DFT results

GeO2 (germanium dioxide) (space group I41/amd); DFT-PBE (remark: without LO-TO splitting); maximum zone-center phonon frequency (no LO-TO splitting) 778 1/cm [measured: GeO2 (rutile-type, P42/mnm): highest zone-centre phonon 873 cm⁻¹ (300 K, micro-Raman spectroscopy)]
InAl7 (space group R-3m); DFT (LDA); mean atomic volume 17.1 Å³ per atom
NbW2SiGe5 (space group Cm); PET-MAD-S 1.6 (machine-learned potential) (remark: without LO-TO splitting); maximum zone-center phonon frequency (no LO-TO splitting) 311 1/cm
HfGeSi4N8 (space group Pm); GFN1-xTB (tight binding) (remark: doubtful); directionally averaged hole effective mass (harmonic mean) 3.599 m0
Zr9Fe7Ga14 (space group Fm-3m); DFT-PBE; largest local magnetic moment (spin contribution) 0.000 μ_B
cubic double perovskite Ba2CdOsO6; HSEsol; net magnetization 0.20 μ_B/atom
ordered Si0.5Ge0.5 (space group Pmna), +1.5% shear, axes [100] and [010]; PW91 (remark: without LO-TO splitting); maximum zone-center phonon frequency (no LO-TO splitting) 476 1/cm [measured: Si0.5Ge0.5 (diamond-type random alloy, Fd-3m): highest zone-centre phonon 490 cm⁻¹ (film, 300 K, Raman scattering)]
ordered Ga1.5Al0.5BN3 (space group Cm); rev-vdW-DF2; CBM effective mass 0.36 m0
Pb3HfZrO7 (space group I4mm); DFT-PBEsol; D_calc 9.273 g/cm^3; average distance from each atom to its closest neighbor 2.154 angstrom; unit-cell edge length a 4.091 angstrom; c lattice constant 21.47 angstrom; mean first-shell distance ⟨R⟩ for the Pb site 2.843 angstrom
ordered Hf0.375Zr0.375Ti0.25O2 (space group C2), -0.5% (010) biaxial strain; SevenNet-l3i5 (machine-learned potential); mean atomic volume 11.2 Å³ per atom
Si2CSn (space group Pmm2); PET-OMAD-S (machine-learned potential); mean atomic volume 17.4 Å³ per atom
KLaTi2O6 (space group Fm-3m); DFT-PBEsol; ΔHf -3.13 eV atom⁻¹
NaPdPSe4 (space group I4/mcm), -0.5% biaxial strain in the (100) plane; DFT-PBEsol; c lattice constant 12.93 angstrom; D_calc 4.400 g/cm^3; average distance from each atom to its closest neighbor 2.387 angstrom; minimum distance from Pd to its nearest neighbors 2.440 angstrom; longest Pd–neighbour distance in the first coordination sphere 2.440 angstrom; strain along the (100) plane normal 0.481 %
Ag11CuSn4 (space group Fmm2), +1.5% (010) biaxial strain; DFT-r2SCAN; DOS near EF (about ±0.4 eV) 0.248 states/eV per atom; strain-induced change in total energy 3.154 meV/atom; average in-plane normal stress (+ tensile, − compressive) 1.842 GPa
Hf2TiC2O (space group I4/mmm); SevenNet-0 (machine-learned potential); ΔHf -1.50 eV atom⁻¹
PtHg2 (space group P4/mmm), -3% uniaxial strain along [110]; WC; DOS near EF (about ±0.2 eV) 0.341 states/eV per atom
GeBiGaSe4 (space group I-4m2); PET-OMAD-S (machine-learned potential) (remark: without LO-TO splitting); maximum zone-center phonon frequency (no LO-TO splitting) 171 1/cm
SnSi5C6 (space group R3); GFN1-xTB (tight binding); transverse acoustic velocity vT in polycrystalline form 5.485 km s⁻¹; Debye temperature ΘD from the average sound velocity 800.8 K
NaYAsBr (space group P4/mmm), -2% biaxial strain in the (001) plane; optB88-vdW; strain-induced change in total energy 10.23 meV/atom; average in-plane normal stress (+ tensile, − compressive) -3.451 GPa
WTiS2Se2 (space group P3m1); rev-vdW-DF2; ΔHf -0.95 eV atom⁻¹
Ti (titanium) (space group Fm-3m); TPSS; bulk modulus B 117 GPa [measured: Ti (P63/mmc): bulk modulus 106 GPa (298 K)]
orthorhombic sodium tetrafluoroborate, +3.6% shear, axes [010] and [001]; MACE-MPA-0 (machine-learned potential); strain-induced change in total energy 0.560 meV/atom; shear stress σs 0.395 GPa
CaI2 (space group Pnnm); DFT-PBE; one-third of the trace of the high-frequency dielectric tensor 3.931; direction-averaged n(0) 1.983 [measured: CaI2 (P-3m1): refractive index 1.8 (at 410 nm)]
ordered Cd0.5Zn0.5Ga2O4 (space group F-43m); DFT-r2SCAN; mean atomic volume 11.0 Å³ per atom
Sn2Sb2O5 (space group P-3m1), on the lattice of Ge2Sb2O5; DFT (LDA); DOS near EF (about ±0.2 eV) 0.128 states/eV per atom
Hf2ZrO6 (space group P-3m1); DFT-HSE06; calculated Eg 5.28 eV
ordered Mg0.75Cd0.25F2 (space group Amm2); DFT-PBE (remark: doubtful: it includes the strain energy of another functional's geometry); ΔE relative to the Pmmm configuration -11.84 meV/atom
Sr2PbTiO6 (space group P4mm); GW (G₀W₀@PBE); calculated Eg 1.31 eV
Ga2NP (space group R3m); SevenNet-0 (machine-learned potential); ΔHf -0.15 eV atom⁻¹
PbGa2O4 (space group Cc); SevenNet-l3i5 (machine-learned potential); mean atomic volume 15.8 Å³ per atom [measured: PbGa2O4 (P1): volume 15.07 Å³/atom (diffraction)]
WHf3O8 (space group Cmmm); DFT-PBE; mean atomic volume 12.5 Å³ per atom
ordered Mg0.5Zn0.5O (space group P-4m2), -1.2% (100) biaxial strain; GW (G₀W₀@PBE); calculated Eg 3.61 eV [measured: Mg0.5Zn0.5O (alloy, P63mc): band gap 4.5 eV (film)]